Computed values

According to AM05, SrZn5 (space group P6/mmm) has a volume of 17.8 Å³/atom. Measurements on SrZn5 (Pnma) find a volume of 19.59 Å³/atom (diffraction).